copper oxide (Cu4O3) (I41/amd, no. 141) | PBEsol | largest local moment: 0.38 Bohr magnetons | magnetisation μ_0M: 0.00 T | absolute value of the spin polarization at E_F: 0.00 % | energy of the lowest non-ferromagnetic order relative to the ferromagnetic state: -7 meV per magnetic atom; vs measured: ordered moment = 0.46 μB (single crystal, for Cu, single-crystal neutron diffraction)
lithium vanadium nitride (LiV2N3) (Cmcm, no. 63) | r2SCAN (remark: the magnetic order is undecided) | largest local moment: 0.41 Bohr magnetons | magnetisation μ_0M: 0.00 T | absolute value of the spin polarization at E_F: 0.00 % | energy of the lowest non-ferromagnetic order relative to the ferromagnetic state: -3 meV per magnetic atom
scandium vanadium silicide (ScVSi) (Pmmn, no. 59) | r²SCAN+rVV10 | largest local moment: 0.55 Bohr magnetons | magnetisation μ_0M: 0.00 T | absolute value of the spin polarization at E_F: 0.00 % | energy of the lowest non-ferromagnetic order relative to the ferromagnetic state: -4 meV per magnetic atom
lutetium copper oxide (LuCu2O4) (I41/a, no. 88) | HSE06 | largest local moment: 0.71 Bohr magnetons | magnetisation μ_0M: 0.00 T
VFeH (Pmma) | r2SCAN | largest local moment: 2.07 Bohr magnetons | magnetisation μ_0M: 0.00 T | absolute value of the spin polarization at E_F: 0.00 % | energy of the lowest non-ferromagnetic order relative to the ferromagnetic state: -49 meV per magnetic atom
Yb3B5O12 (Pmna, no. 53) | HSE06 (remark: the magnetic order is undecided) | largest local moment: 0.98 Bohr magnetons | magnetisation μ_0M: 0.19 T | energy of the lowest non-ferromagnetic order relative to the ferromagnetic state: 0.0 meV per magnetic atom
In24CrSi11S36 (P1) | r²SCAN+rVV10 (remark: the magnetic order is undecided) | largest local moment: 3.26 Bohr magnetons | magnetisation μ_0M: 0.03 T | energy of the lowest non-ferromagnetic order relative to the ferromagnetic state: 0.0 meV per magnetic atom
calcium molybdenum oxide (Ca2Mo3O8) (P-1, no. 2) | r²SCAN+U (remark: the magnetic order is undecided) | largest local moment: 1.08 Bohr magnetons | magnetisation μ_0M: 0.13 T
Fe3Al (R-3m) | r2SCAN | largest local moment: 2.64 Bohr magnetons | magnetisation μ_0M: 1.74 T | absolute value of the spin polarization at E_F: 3 % | energy of the lowest non-ferromagnetic order relative to the ferromagnetic state: 117 meV per magnetic atom; vs measured: Fe3Al (Fm-3m): saturation magnetisation = 1.1 T (293 K); Fe3Al (bcc, CsCl superlattice): ordered moment = 2.14 μB (for Fe, Fe II site)
copper zinc fluoride (CuZnF5) (P21/c, no. 14) | r2SCAN | largest local moment: 1.17 Bohr magnetons | magnetisation μ_0M: 0.00 T | energy of the lowest non-ferromagnetic order relative to the ferromagnetic state: -74 meV per magnetic atom
manganese ruthenium germanide (Mn4RuGe3) (P-31m, no. 162) | r2SCAN | largest local moment: 3.57 Bohr magnetons | magnetisation μ_0M: 1.43 T | absolute value of the spin polarization at E_F: 13 % | energy of the lowest non-ferromagnetic order relative to the ferromagnetic state: 17 meV per magnetic atom
SrLaFeTiO6 (F-43m, no. 216) | r²SCAN+U+rVV10 | largest local moment: 3.97 Bohr magnetons | magnetisation μ_0M: 0.00 T | energy of the lowest non-ferromagnetic order relative to the ferromagnetic state: -23 meV per magnetic atom
double perovskite LiBa2OsO6 | r2SCAN | largest local moment: 0.44 Bohr magnetons | magnetisation μ_0M: 0.09 T | absolute value of the spin polarization at E_F: 93 % | energy of the lowest non-ferromagnetic order relative to the ferromagnetic state: 12 meV per magnetic atom
strontium nickel oxide (Sr4Ni3O9) (P321, no. 150) | r²SCAN+U (remark: the magnetic order is undecided) | largest local moment: 1.69 Bohr magnetons | magnetisation μ_0M: 0.04 T | energy of the lowest non-ferromagnetic order relative to the ferromagnetic state: 0.0 meV per magnetic atom
aluminum vanadium oxide (Al2VO4) (Imma, no. 74) | r²SCAN+U | largest local moment: 2.13 Bohr magnetons | magnetisation μ_0M: 0.00 T | energy of the lowest non-ferromagnetic order relative to the ferromagnetic state: -229 meV per magnetic atom
Eu7GdEr8Te16 (R-3m) | r²SCAN+rVV10 (remark: 4f moments left out; the magnetic order is undecided) | largest local moment: 7.14 Bohr magnetons | magnetisation μ_0M: 0.17 T | absolute value of the spin polarization at E_F: 2 % | energy of the lowest non-ferromagnetic order relative to the ferromagnetic state: -2 meV per magnetic atom